r2SCAN+rVV10 gives CsSbF6 in R-3 a volume of 17.1 Å³/atom. Experiment gives CsSbF6 (R-3) a volume of 18.62 Å³/atom (diffraction). HSE06+D3 predicts that AgMgGaTe3 in P-4 has a volume of 30.1 Å³/atom. r2SCAN+rVV10 gives ZrSi2O6 in #15 a volume of 12.7 Å³/atom. DFT (r2SCAN) gives Y6RuZn5 in #65 a volume of 22.0 Å³/atom. DFT (r2SCAN) gives Rh3PtH in Pm-3m a volume of 11.8 Å³/atom. DFT (r2SCAN) gives Ag2CuAsSe4 in I-4 a volume of 24.3 Å³/atom. hybrid DFT (HSE06) predicts that InN has a volume of 15.4 Å³/atom. In the lab, it shows a volume of 15.39 Å³/atom (diffraction). r2SCAN+rVV10 gives ScNbSb in #139 a volume of 21.0 Å³/atom.